compound, symmetry, case, functional, remark, volume [Å3/atom], expt.
MgGa2O4, R3m, -, SevenNet-0 (machine-learned potential), -, 10.7, -
TiNiAl6, C2/m, at p = 5 GPa, EAM (force field), doubtful: it relaxed to a cell whose proportions differ from the given one's by over 8%, 15.2, -
WSi, P213, -, PET-MAD-S 1.6 (machine-learned potential), -, 14.2, -
Sr2MgBN3, P4/mmm, -, PBEsol, -, 15.6, -
C10H34N4Rb2O22P4, P-1, -, r²SCAN+D3(BJ), doubtful, 9.4, -
InAl6P7, R3m, -2% uniaxial strain along [11-20], SevenNet-l3i5 (machine-learned potential), -, 21.3, -
Ba3SnS4, Pmm2, -, PBEsol, -, 30.1, -
MgZrCo2, Fm-3m, biaxially strained by +4.5% in the (110) plane, PBEsol, -, 14.9, -
La5P4Sb, C2/m, biaxially strained by +0.5% in the (001) plane, PBEsol, -, 28.1, -
Mo3Ge, Pm-3m, -, MACE-MPA-0 (machine-learned potential), -, 15.1, -
Zr3V2Se10, C2/m, -, rev-vdW-DF2, -, 23.1, -
NiRh3Co4, P4mm, -0.75% uniaxial strain along [110], PBEsol, -, 11.6, -
Sr2CoN2O8, C2/m, at 2 GPa, PET-OMat-S (machine-learned potential), -, 13.0, -
U2Ni3Al, P63/mmc, uniaxial [11-20] strain of +2.4%, r2SCAN, doubtful, 15.3, -
CaO, -, biaxially strained by -3.6% in the (110) plane, rVV10, -, 13.4, "unstrained CaO (Fm-3m): volume = 13.94 Å³/atom (298 K, diffraction)"
Zr2RuPt3Si4, P-4m2, at p = 15 GPa, SG4, -, 14.8, -
GeHfO3, R3m, -, LDA, -, 13.5, -
LuCuO2, R-3m, -2.4% uniaxial strain along [1-100], HSE06, -, 14.6, -
Pt6GaGe, I-42m, -, PBEsol, -, 14.9, -
Mg3Cd4Se7, R3m, -, PBEsol, -, 27.3, -
NbMoAl6, P4/mmm, uniaxial [001] strain of -4.5%, SevenNet-0 (machine-learned potential), -, 15.4, -
W3VS6Se2, P3m1, at p = 1 GPa, r²SCAN+D3(BJ), -, 18.1, -
TiCo2Sn, P4/mmm, -1% biaxial strain in the (001) plane, r2SCAN, -, 14.1, unstrained TiCo2Sn (Fm-3m): volume = 14.02 Å³/atom (diffraction)
Ga3AlN4, P3m1, -, PBEsol, -, 11.1, -